DFT results

Formula  Space group  Functional  Result  observed
CoWCl₅  R3m, No. 160  r²SCAN+U  net magnetic moment μ 0.0 Bohr magnetons per atom  -
Ba2MnScO5  Pbam  HSE  HSE06 band gap reduction on ferromagnetic spin alignment 0.55 eV; HSE06 band gap in the ferromagnetic state 2.70 eV  -
strontium ferrate(IV)  C2/m, No. 12  r²SCAN+U  crystallographic density Dx 5.25 g/cm³; energy relative to competing phases 35 meV atom⁻¹  SrFeO3 (perovskite, Pm-3m): density = 5.488 g/cm³ (from unit-cell volume)
HfOs₃  Pm3̄m, No. 221  GGA-PBE  volume per atom 16 Å³ per atom  -
SrReO₂F₂  Pc, No. 7  r²SCAN  max. AM spin splitting 0.07 eV; avg. altermagnetic splitting ΔE_avg 0.018 eV; energy by which the lowest altermagnetic ordering is favored over its best non-AM competitor 0.0 meV per magnetic atom  -
huntite-type yttrium iron borate  R32, No. 155  r²SCAN  calculated smallest valence-to-conduction band separation at the same k-point 1.95 eV  -
copper aluminum disulfide  Cmmm, No. 65  derived from the RPA on formation and cohesion (on PBEsol's orbitals)  E_form(RPA) normalised by the number of S atoms -1.88 eV  -
La₂CoGe₆  Pm, No. 6  r²SCAN  volume per atom 21 Å³ per atom  -
cesium hydroxide  Cmc2₁, No. 36  r²SCAN+rVV10  volume per atom 18 Å³ per atom  -
Mg₃IBr₅  P31m, No. 157  r²SCAN+rVV10  crystallographic density Dx 3.94 g/cm³; energy relative to competing phases 9 meV atom⁻¹; cohesion energy 3.21 eV atom⁻¹  -
Na8Pd9Pb3  Cmm2  r²SCAN  E_form -0.2 eV atom⁻¹  -
anticotunnite lithium sulfide  -  r²SCAN+rVV10  volume per atom 14 Å³ per atom  Li2S (Fm-3m): volume = 15.62 Å³/atom (diffraction)
Li₈CeC  I4/mmm, No. 139  r²SCAN  volume per atom 20 Å³ per atom  -
MgGe(BO3)2  R-3  GGA-PBE  net magnetic moment μ 0.0 Bohr magnetons per atom  -
Ni₂TiSn  P6₃/mmc, No. 194  r²SCAN  E_form -0.4 eV atom⁻¹  Ni2TiSn (Fm-3m): formation enthalpy = -187 kJ/mol (298 K, direct reaction calorimetry)
LiNbO3-type MgTiO3  R3c  HSE  calculated band-gap energy 5.1 eV  MgTiO3 (R-3): band gap = 3.7 eV (298 K)